PBEsol gives tetragonal KNbO₃ ((110) biaxial strain, ε = -1%) (remark: doubtful) a directionally averaged hole effective mass (harmonic mean) of 1.450 m0. HSE06+D3(BJ) predicts that Ti4Ta4TeSe3 (I4mm) has a ΔE_f of -0.8 eV atom⁻¹. PBEsol+D3 gives Cs₂CdPb (Cmcm, No. 63) (remark: doubtful: it includes the strain energy of another functional's geometry) a ΔE_f of -0.2 eV atom⁻¹. PBEsol gives In3Al3P4As2 (P3m1) (+1% biaxial strain in the (0001) plane) a directionally averaged hole effective mass (harmonic mean) of 0.229 m0, an energy relative to the unstrained structure of 2.018 meV atom⁻¹ and an average of the two in-plane principal stresses (tension taken as positive) of 1.468 GPa. PET-OMat-S (machine-learned potential) gives Ag₂ZnAlTe₄ (Ama2, No. 40) a shear sound speed (polycrystalline) of 1.373 km s⁻¹ and a Debye temperature from elastic constants of 146.7 K. HSE06 gives Rb₂CdGeSe₄ (C2, No. 5) a ρ of 4.166 g/cm³, an avg. NN distance r_NN of 2.660 Å, an a of 10.78 Å, a b-axis length of 27.58 Å, a c-axis length of 7.509 Å and a β (conventional cell) of 134.0 °. PET-MAD-S 1.6 (machine-learned potential) gives Hf₃TaC₄ (Pm-3m, No. 221) a ΔE_f of -1.0 eV atom⁻¹. rSCAN gives La₂Se₂HF (P-6m2, No. 187) a ΔE_f of -2.6 eV atom⁻¹. HISS gives NaNi₂Ga (P6₃/mmc, No. 194) (remark: without LO-TO splitting) a top zone-centre optical mode of 278 cm-1. LDA gives NpAu2Sn2 (I4/mmm) (remark: not the ground state) a magnetic moment per atom of 0.9 μB/atom. optB88-vdW gives ordered Hf₀.₇₅Zr₀.₂₅O₂ (P-4m2, No. 115) (remark: doubtful: it includes the strain energy of another functional's geometry) a ΔE_f of -3.8 eV atom⁻¹. PET-OMat-S (machine-learned potential) predicts that CdIn₄P₄S (R3m, No. 160) has a lowest Γ-point phonon frequency excluding acoustic modes (imaginary reported as negative) of 36.39 cm-1. EAM (force field) gives TiCu₂Al (P6₃/mmc, No. 194) a lowest Γ-point phonon frequency excluding acoustic modes (imaginary reported as negative) of 71.56 cm-1. PET-OMat-S+D3(BJ) (machine-learned potential) predicts that ZrSiS (P4/nmm, No. 129) ((110) biaxial strain, ε = -1%) (remark: without LO-TO splitting) has a top zone-centre optical mode of 373 cm-1. In the lab, unstrained ZrSiS (tetragonal PbFCl-type, P4/nmm) shows a highest zone-centre phonon of 347 cm⁻¹ (single crystal, 300 K, Raman spectroscopy). HSE06 gives BaFe₄O₇ (P6₃/m, No. 176) (+2.25% [1-100] uniaxial strain) (remark: not the ground state) a calculated band gap E_g of 2.5 eV. PBEsol gives hexagonal LiO (P6₃/mmc, No. 194) (remark: without LO-TO splitting) a top zone-centre optical mode of 830 cm-1. In experiments on it, the highest zone-centre phonon is 790 cm⁻¹ (powder, Raman). PET-OMAD-S (machine-learned potential) gives B8 MgTe ((0001) biaxial strain, ε = +4.5%) an atomic volume of 27 A^3/atom. In experiments on unstrained MgTe (P63mc), the volume is 33.00 Å³/atom (diffraction). PBEsol gives Mg₂AuAlTe₄ (I-42m, No. 121) (in the unit cell of Mg₂AgAlTe₄) a Voigt–Reuss–Hill shear modulus of 14.52 GPa, an isotropic Young's modulus in the Voigt–Reuss–Hill (VRH) scheme of 39.21 GPa, a stiffness matrix element C11 of 56.51 GPa, a stiffness matrix element C12 of 38.06 GPa and a stiffness matrix element C13 of 37.09 GPa. HSE06 gives MgGeZnSe₃ (P3m1, No. 156) a ΔE_f of -0.7 eV atom⁻¹. MS-B86bl gives CaCuOTe (P4/nmm, No. 129) an atomic volume of 23 A^3/atom. PBEsol predicts that SiN₂ (Pa-3, No. 205) (-1.2% [001] uniaxial strain) has an atomic volume of 7 A^3/atom. r²SCAN+D3(BJ)-ATM gives C₂H₆Cd (P2₁/c, No. 14) (pressurized to 2 GPa) an atomic volume of 9 A^3/atom. In experiments on C2H6Cd (P21/c) at ambient pressure, the volume is 11.16 Å³/atom (150 K, diffraction). r²SCAN50 predicts that Cs2Rb2TeSe (Aem2) has a calculated band gap E_g of 4.8 eV. PBEsol+DMFT gives PtCo₃B₂ (Fmm2, No. 42) a highest long-lived on-site d-electron moment in the paramagnetic (PM) phase of 0.566 μ_B, a largest instantaneous d-electron local moment of 1.532 μ_B and a QP mass enhancement of 1.927.